## La2 O6 Ti1 Zn1 (R-3, No. 148)
DFT-HSE06 results
calculated band gap: 4.79 eV
measured: La2 O6 Ti1 Zn1 (P21/c): band gap 3.9 eV (powder, diffuse reflectance)

## S1 Se1 Sn1, freestanding sheet
DFT-PBE results
lowest optical phonon at the zone centre (negative if imaginary): 63.76 cm⁻¹

## rhombohedral barium metatitanate, uniaxial [0001] strain of -0.5%
DFT-PBE results
energy relative to the unstrained cell: 0.262 meV/atom
uniaxial stress, positive in tension: -0.988 GPa

## Al2 As3 In1 (P3m1, No. 156), biaxially strained by -1% in the (0001) plane
revPBE+D3(BJ) results
energy relative to the unstrained cell: 2.262 meV/atom
mean in-plane stress, positive in tension: -1.507 GPa

## Co4 Ti1 W1 (F-43m, No. 216)
DFT-PBEsol results
volume: 11.6 Å³ per atom

## C1 N4 Si2 (P2_1/m, No. 11)
PET-OMAD-S (machine-learned potential) results
bulk modulus: 261 GPa

## CdZn5S3Se3 (P3m1), +2.25% shear strain between [1-100] and [11-20]
HSE06@PBE results
calculated band gap: 2.04 eV

## Ga1 In1 S1 Se1, freestanding sheet, ε_biax = -1% in plane
MS2 results
remark: doubtful
electron affinity: 4.08 eV

## Hg1 Te2 Zn1 (P3m1, No. 156)
Stillinger-Weber (force field) results
volume: 30.9 Å³ per atom

## Na2LiBiO4 (P-6m2)
SevenNet-l3i5 (machine-learned potential) results
remark: without LO-TO splitting
highest zone-center phonon: 512 cm⁻¹

## Al4 As1 P3 (Pm, No. 6), biaxially strained by -1.5% in the (100) plane
DFT-PBEsol results
calculated smallest direct gap: 1.278 eV

## Cl6 Cr1 Rb3 (I4/mmm, No. 139)
DFT-PBEsol results
density: 2.641 g/cm³
mean distance to the nearest neighbour: 2.580 Å
lattice constant a: 7.680 Å
lattice constant c: 11.11 Å
mean distance from the Cl site to its first shell of neighbours: 2.332 Å

## S4 Sn1 Zr1, freestanding sheet
DFT (LDA) results
electron affinity: 6.56 eV

## Hg1 S2 Se1 Zn2 (Imm2, No. 44)
PET-MAD-S 1.6 (machine-learned potential) results
volume: 22.6 Å³ per atom

## Cs6ZnSnS6 (Cm)
PET-MAD-S 1.6 (machine-learned potential) results
volume: 36.7 Å³ per atom

## Ga1 Ni3 (Pm-3m, No. 221)
DFT-PBE results
elastic Debye temperature: 433.5 K